Ti2NiAu [P4mm], Pd substituting for Ni, 1 in 8 by GGA-PBEsol → density of states within about 0.4 eV of the Fermi level 0.879 states/eV per atom
ZrNi3Ge2Si2 [Pm], neutral Si-on-Ge antisite (6-fold site), 32-atom cell by HSE → density of states within about 0.4 eV of the Fermi level 0.290 states/eV per atom
tetragonal Ti₃Mo₂Rh [P4/mmm] by WC → density of states within about 0.4 eV of the Fermi level 1.026 states/eV per atom
trigonal Mo₃ReS₄Se₄ [P3m1], substitutional Te impurity at the Se site (site 3 of 4), 1 in 12 by GFN1-xTB (tight binding) (remark: doubtful: it relaxed to a cell whose proportions differ from the given one's by over 8%) → density of states within about 0.4 eV of the Fermi level 0.388 states/eV per atom
TaMoS3Se [P-3m1] by HSE → density of states within about 0.4 eV of the Fermi level 0.269 states/eV per atom
cubic Sr₃AlO [Pm3̄m], neutral H interstitial defect, 40-atom cell by DFT-LDA → density of states within about 0.4 eV of the Fermi level 0.632 states/eV per atom
hexagonal Pt₃In₂ [P6₃/mmc] by r2SCAN+D3(BJ)-ATM (remark: doubtful) → density of states within about 0.4 eV of the Fermi level 0.207 states/eV per atom
tetragonal Nb₆WRh [I4/mmm], neutral Rh-on-Nb antisite (8-fold site), 32-atom cell by BEEF-vdW → density of states within about 0.4 eV of the Fermi level 0.845 states/eV per atom
orthorhombic PdAg₅ [Cmmm], substitutional Ni impurity at the Pd site, 1 in 6 by r²SCAN → density of states within about 0.4 eV of the Fermi level 0.301 states/eV per atom
hexagonal La₅Pb₃S [P6₃/mcm] by GGA-PBEsol → density of states within about 0.4 eV of the Fermi level 0.776 states/eV per atom
AuCu7Sn8 [P-3m1], neutral Cu vacancy (site 4 of 4), 48-atom cell by optB88-vdW → density of states within about 0.4 eV of the Fermi level 0.354 states/eV per atom
hexagonal Mg₁₄YSn [P6̄m2], neutral Y-on-Mg antisite (next to 10 Mg and 2 Y), 32-atom cell by GGA-PBEsol → density of states within about 0.4 eV of the Fermi level 0.567 states/eV per atom
hexagonal Fe₆Ge₂P [P6̄2m], neutral vacant Fe site (13-fold site), 27-atom cell by OFR2 → density of states within about 0.4 eV of the Fermi level 0.602 states/eV per atom, spin polarisation near the Fermi level -63.78 %, net spin moment of the cell 32.69 μB, largest spin moment on one atom 2.448 μB
tetragonal In₂BiSb [P4mm] by rVV10 → density of states within about 0.4 eV of the Fermi level 0.403 states/eV per atom
trigonal IrCoNiAl₃ [P3m1], substitutional Ru impurity at the Ni site, 1 in 6 by r²SCAN → density of states within about 0.4 eV of the Fermi level 0.273 states/eV per atom, spin polarisation near the Fermi level 30.91 %, largest spin moment on one atom 1.144 μB
cubic TiMnRuSi [F4̄3m], neutral C interstitial defect, 32-atom cell by HSE → density of states within about 0.4 eV of the Fermi level 0.083 states/eV per atom, spin polarisation near the Fermi level 31.41 %, net spin moment of the cell 6.003 μB, largest spin moment on one atom 2.696 μB
cubic iron monoaluminide [Pm3̄m] by HSE → density of states within about 0.4 eV of the Fermi level 0.752 states/eV per atom, spin polarisation near the Fermi level -83.28 %, largest spin moment on one atom 0.984 μB [measured: ordered moment = 0 μB (for Fe)]
Sr4Pd5Zn3 [P-6m2] by HSE → density of states within about 0.4 eV of the Fermi level 0.312 states/eV per atom
monoclinic Ba₃Zn₄Ge₂ [C2/m], neutral vacant Ba site (site 2 of 2), 27-atom cell by HSE → density of states within about 0.4 eV of the Fermi level 0.420 states/eV per atom
V5S4 [I4/m] by BLYP → density of states within about 0.4 eV of the Fermi level 0.652 states/eV per atom
tetragonal La₂Ni₄AuSb₃ [P4̄m2], neutral vacant Ni site (site 1 of 3), 30-atom cell by r²SCAN → density of states within about 0.4 eV of the Fermi level 0.545 states/eV per atom
rhombohedral NiCu₂Sn₄ [R3̄m], substitutional Co impurity at the Cu site, 1 in 8 by GGA-PBEsol → density of states within about 0.4 eV of the Fermi level 0.425 states/eV per atom
monoclinic Sn₄SiGe₅ [Cm], substitutional In impurity at the Sn site (site 2 of 4), 1 in 12 by GGA-PBEsol → density of states within about 0.4 eV of the Fermi level 0.131 states/eV per atom
cubic Co₂₃B₆ [Fm3̄m], substitutional Ge impurity at the Co site (next to 3 B), 1 in 23 by GGA-PBEsol → density of states within about 0.4 eV of the Fermi level 1.082 states/eV per atom, spin polarisation near the Fermi level -49.00 %, net spin moment of the cell 24.91 μB, largest spin moment on one atom 1.990 μB
rhombohedral PtNi₂Si₃ [R3m], substitutional Bi impurity at the Si site (site 1 of 3), 1 in 12 by optB88-vdW → density of states within about 0.4 eV of the Fermi level 0.404 states/eV per atom
cubic Y₂RuNi [Fm3̄m] by r²SCAN → density of states within about 0.4 eV of the Fermi level 0.521 states/eV per atom
NbNi2Sn [Fm-3m], neutral Ni vacancy, 32-atom cell by r2SCAN+rVV10 → density of states within about 0.4 eV of the Fermi level 0.599 states/eV per atom
triclinic Ni₁₂P₅ [P1̄], neutral Ni-on-P antisite (10-fold site), 34-atom cell by r2SCAN+rVV10 → density of states within about 0.4 eV of the Fermi level 0.624 states/eV per atom
rhombohedral HfZrTi₃N₅ [R3m], substitutional C impurity at the N site (site 3 of 5), 5% C by r²SCAN → density of states within about 0.4 eV of the Fermi level 0.360 states/eV per atom
IrCo4Cu3Al8 [Pmm2] by r²SCAN → density of states within about 0.4 eV of the Fermi level 0.282 states/eV per atom, spin polarisation near the Fermi level 9.07 %, largest spin moment on one atom 1.014 μB
triclinic Re₃P₄ [P1̄], neutral vacant Re site (6-fold site), 35-atom cell by r²SCAN → density of states within about 0.4 eV of the Fermi level 0.335 states/eV per atom
UPdIn [P31m], neutral In-on-Pd antisite (next to 6 In and 3 U), 27-atom cell by r²SCAN → density of states within about 0.4 eV of the Fermi level 1.038 states/eV per atom, spin polarisation near the Fermi level 56.32 %, net spin moment of the cell 24.54 μB, largest spin moment on one atom 2.601 μB